Calculations on Hf2PdN (R-3m) with DFT-PBEsol yield a volume of 15 Å³/atom.

Experiment gives unstrained Si (Ia-3) a volume of 18.26 Å³/atom (diffraction). Calculations on BC8 silicon (uniaxial [001] strain of +1.5%) with modified Tersoff (force field) yield a volume of 18 Å³/atom.

Calculations on Fr2LuAgI6 (Fm-3m) with DFT (r2SCAN) yield a volume of 44 Å³/atom.

Calculations on Ti2CN (Pnnm) with DFT (LDA) yield a volume of 9 Å³/atom.

Calculations on RbLaTl2I6 (R3) with SevenNet-0 (machine-learned potential) yield a volume of 53 Å³/atom.

Measurements on CdO (Fm-3m) find a volume of 12.95 Å³/atom (diffraction). With rVV10, we obtain for CdO (Fm-3m) a volume of 14 Å³/atom.

Calculations on Hg6S3Se2Te (P31m) with DFT (r2SCAN) yield a volume of 29 Å³/atom.

Measurements on PbCl2 (Pnma) find a volume of 25.91 Å³/atom (diffraction). With DFT (r2SCAN), we obtain for lead(II) chloride (PbCl2) (P21/m) a volume of 30 Å³/atom.

With rVV10, we obtain for NbTeSe4 (C2/c) a volume of 26 Å³/atom.

With DFT (r2SCAN), we obtain for GaAl3N2P2 (P3m1) (ε_biax = +1.5% in the (0001) plane) a volume of 16 Å³/atom.

With hybrid DFT (HSE06), we obtain for InAl3N3As (R3m) (ε_biax = -0.75% in the (0001) plane) a volume of 14 Å³/atom.

With DFT-PBEsol, we obtain for Hg3WN4 (I-42m) a volume of 16 Å³/atom.